Computed values

[HSE06@PBE] ordered Al1.5Ga0.5O3 (#8), +4.5% (010) biaxial strain, out-of-plane dimension fixed: calculated band gap Eg = 4.63 eV; vs measured: Al1.5Ga0.5O3 (alloy, R-3c): band gap = 7.88 eV (film, XPS energy-loss onset)
[HSE06] gallium(III) phosphide (GaP): calculated band gap Eg = 2.32 eV; vs measured: band gap = 2.24 eV (p-type)